Computed values

Formula; Symmetry; Functional; Remark; Volume per atom [Å³/atom]; experimental value
NiCu3Al3; R3m; EAM (force field); doubtful: it relaxed to a cell whose proportions differ from the given one's by over 8%; 13.9; -
In2Ga3As2Sb3; R3m; PET-OMAD-S+D3(BJ) (machine-learned potential); -; 27.5; -
Co2 Ni1 Sc4 Zn1; R3̄m; MACE-MPA-0 (machine-learned potential); -; 16.2; -
C4 Mo1 V3; I4/mmm; DFT-PBEsol; -; 9.1; -
Al2 As2 In3 N3; Cm; DFT-PBEsol; -; 17.4; -
Mo2 Re1 Te6; C2/m; rVV10; -; 26.8; -
Al3 Ti2; I4/mmm; PET-OMat-S (machine-learned potential); -; 16.2; -
La1 Mn2 Sn2; I4/mmm; DFT-PBEsol; not the ground state; 22.4; -
Ba1 Pd2 Sb2; I4/mmm; DFT (LDA); -; 23.8; -
WRh; Pmma; N12; -; 14.6; -
Pd1 S6 Ti2; P1̄; SevenNet-0+D3(BJ) (machine-learned potential); -; 17.9; -
demicheleite-(I) (bismuth sulfoiodide); -; rev-vdW-DF2; -; 30.7; volume 29.62 Å³/atom (diffraction)